First-principles data

formula  space group  system  method  remark  result  experiment
HfTa4C5  R-3m  Zr substituting for Hf, 1 in 4  r2SCAN+D3(BJ)  -  density of states N(E) averaged over approximately EF ± 0.4 eV 0.274 states/eV per atom  -
rhombohedral ordered Na0.5Li0.5NbO3  R3, No. 146  -  HSE06@PBE  -  calculated band gap 6.03 eV  -
half-Heusler MnPtSb  -  neutral point defect Sb(i), cell size N_atoms = 24  r²SCAN  -  density of states N(E) averaged over approximately EF ± 0.4 eV 0.258 states/eV per atom; near-EF spin polarization 27.22 %; net μ_spin per cell 35.08 μ_B; largest local spin magnetic moment μ_spin 4.195 μ_B  -
1T-SnSe2  P-3m1, No. 164  2D sheet, 1-layer slab  r²SCAN  -  hole eff. mass (directional harmonic avg.) 0.382 m0  -
willemite-II Si3N4  I-43d  neutral Li interstitial, 28-atom cell, N-rich  GGA-PBE  -  energy of formation 4.34 eV  -
rhombohedral Pt3Te5Se  R3, No. 146  neutral point defect Pt(Te) (site 1 of 3), relative to the pure elements, supercell of 36 atoms  MACE-MPA-0 (machine-learned potential)  -  energy of formation 1.57 eV  -
monoclinic LaYCo4Au4As4  Pm, No. 6  -  GGA-PBEsol  -  volume 16.7 Å3/atom  -
matlockite-type LaOCl  -  (1 0 1) surface plane, thickness t = 14.2 Å  PBE+D3  -  E_vac − E_CBM 2.17 eV  -
hexagonal Be5Hf  P6/mmm, No. 191  neutral point defect Be(Hf), cell size N_atoms = 54  GGA-PBE  -  density of states N(E) averaged over approximately EF ± 0.4 eV 0.250 states/eV per atom  -
monoclinic W2NbC3  Cm, No. 8  -  r²SCAN  -  density 12.71 g/cm3; mean nearest-neighbour distance 2.191 Å; unit cell dimension a 7.623 Å; unit-cell parameter b 2.958 Å; c-axis lattice parameter 11.80 Å; angle between the a and c axes of the conventional cell 102.7 deg  -
orthorhombic ordered WS1.5Te0.5  Pmn21, No. 31  -  PBE+D3(BJ)  -  hole eff. mass (directional harmonic avg.) 0.826 m0; Voigt–Reuss–Hill shear modulus 45.40 GPa; Hill-averaged Young's modulus 108.5 GPa; polycrystalline Poisson's ratio ν (Hill average) 0.195  -
rocksalt TiN  Fm-3m, No. 225  (0 0 1) surface plane, thickness t = 10.6 Å  LDA (VWN)  doubtful: it includes the strain energy of another functional's geometry  surface formation energy 1.76 J/m2  -
rhombohedral GeBi2I2  R-3m, No. 166  -  LDA  without LO-TO splitting  maximum zone-center phonon frequency (no LO-TO splitting) 152 1/cm  -
rhombohedral KPt2Se3  R-3m, No. 166  -  LAK  -  calculated width of the largest electronic gap close to EF 1.212 eV; calculated energy separation between the highest filled and lowest empty states 1.212 eV  -
4H-GaSe  -  2D sheet, 1-layer slab  HSE06+D3(BJ)  -  IP 6.39 eV  GaSe (P-6m2): ionisation energy 5.4 eV (ultraviolet photoemission in ultrahigh vacuum)
trigonal Hf4S5ClSe2  P3m1, No. 156  large pair separation  r2SCAN+D3(BJ)  -  energy change ΔE on forming the pair from isolated defects -0.004 eV  -